Calculated properties

tetragonal Cu2ZnSnSe4 (I-42m); PBEsol+D3(BJ); computed band gap: 0.00 eV; vs experimental value: Cu2ZnSnSe4 (I-4): band gap 1.0 eV
KCr2F7 (Cmmm), on the lattice of KTi2F7; HSE12s; computed band gap: 4.12 eV
tetragonal Cs2Lu2Bi2S (I4/mmm); SCAN+rVV10; computed band gap: 0.00 eV
cubic ErZrCo2 (Fm-3m), -1.5% biaxial strain in the (110) plane; r2SCAN; computed band gap: 0.00 eV
rock-salt CdS, +3.6% biaxial strain in the (111) plane, other dimensions held; r2SCAN; computed band gap: 0.66 eV; vs experimental value: unstrained CdS (phase not stated): band gap 2.42 eV (direct, bulk)
Fe3In4 (C2/m), at 8 GPa; PBEsol+DMFT; computed band gap: 0.00 eV
trigonal Ac2O3 (P-3m1); HSEsol; computed band gap: 4.82 eV
monoclinic ordered Ta0.5Nb1.5AsN (Cm), at 3 GPa; HSEsol; computed band gap: 0.00 eV
monoclinic TiHfZrTaSe8 (Cm), at 4 GPa; r²SCAN+D3(BJ); computed band gap: 0.00 eV
B20 CoSi (P213), +2% uniaxial strain along [111], other dimensions held; HSE06; computed band gap: 0.00 eV
tetragonal Cs2NaNbOBr5 (I4mm); r2SCAN; computed band gap: 0.00 eV
tetragonal BaMoS4 (I4_1/a); HSE06; computed band gap: 1.88 eV